Compound; Space group; Case; Method; Remark; Volume [Å³ per atom]; expt.
Sn2Ge3S2Se3; R3m; -0.75% uniaxial strain along [0001]; DFT-PBEsol; doubtful: it relaxed to a cell whose proportions differ from the given one's by over 8%; 22.4; -
MgBeO2; Cm; -; PET-OMAD-S (machine-learned potential); -; 9.2; -
MgAu2Al; P4/mmm; -; r2SCAN+SOC; -; 16.5; -
Na2SnCd2Te4; C2/m; -; DFT-r2SCAN; -; 32.6; -
Ge4SF6; R3; at 1.5 GPa; HSE06+D3(BJ); -; 16.5; -
Zr2WTa3; R-3m; -; EAM (force field); doubtful: it relaxed to a cell whose proportions differ from the given one's by over 8%; 19.8; -
L12-ordered Au3Cu; -; -; HISS; -; 16.2; volume 15.76 Å³/atom (diffraction)
ScP2; P6/mmm; -; MS0; -; 17.0; -
Sc4SbS4; I4/m; -; HISS+SOC; -; 21.1; -
greenockite (cadmium sulphide); -; -2% uniaxial strain along [0001]; DFT-r2SCAN; -; 25.2; unstrained CdS (P63mc): volume 25.12 Å³/atom (diffraction)
CaY2Ru; P4/mmm; -; MS-B86bl; -; 29.0; -
Hf2RuN3; I4/mmm; -; SevenNet-l3i5 (machine-learned potential); -; 11.3; -
V3Ru; Cmcm; -; PET-MAD-S 1.6 (machine-learned potential); -; 13.2; -
BaAl2O4; Ama2; -; DFT-r2SCAN; -; 14.8; BaAl2O4 (P6322): volume 14.88 Å³/atom (diffraction)
Cd2Sn2P3Sb; C2; +4.5% biaxial strain in the (010) plane; DFT-PBEsol; -; 28.0; -
BTaO4; F-43m; -; PET-OMat-S (machine-learned potential); -; 18.7; BTaO4 (I41/amd): volume 8.82 Å³/atom (diffraction)
GaAlN2; R-3m; +0.75% uniaxial strain along [0001]; DFT (LDA); -; 8.8; -
Lu5In; P4/mmm; -; SevenNet-0 (machine-learned potential); -; 28.3; -
Na2InGaSe4; I-4; at 1 GPa; DFT-r2SCAN; -; 27.3; -
TiNiCuAl; F-43m; at 12 GPa; DFT (LDA); -; 11.7; -
ZnMg3; P-6m2; -; DFT-HSE06; -; 20.8; -
BaSiSe3; C2/m; -; r2SCAN+D4; -; 28.6; -
lanthanum yttrium oxide; P-3m1; at 7.5 GPa; DFT-PBEsol; -; 13.9; -
BaY2Si6; R-3m; -; DFT-r2SCAN; -; 21.0; -
VRuCoSi3; R3m; +1% biaxial strain in the (0001) plane; HISS; -; 13.8; -
SnCGeSi5; Pmm2; -; PET-MAD-S 1.6 (machine-learned potential); -; 19.1; -
K2Li4BiSb; Pmm2; -2.25% uniaxial strain along [001]; MACE-MPA-0 (machine-learned potential); -; 28.4; -
AlB3N4; P-43m; +3% uniaxial strain along [111]; PET-OMAD-S (machine-learned potential); -; 7.1; -
IrPdZnGa; F-43m; -; mBEEF; -; 13.6; -
Zr6Ti4AgPd; I4/mmm; -; r2SCAN+rVV10; -; 19.7; -
Pb3Sn3SeS5; Cm; -0.75% biaxial strain in the (100) plane; DFT-r2SCAN; -; 27.2; -
La2NiZn; Amm2; -1.5% biaxial strain in the (001) plane; DFT-r2SCAN; -; 25.3; -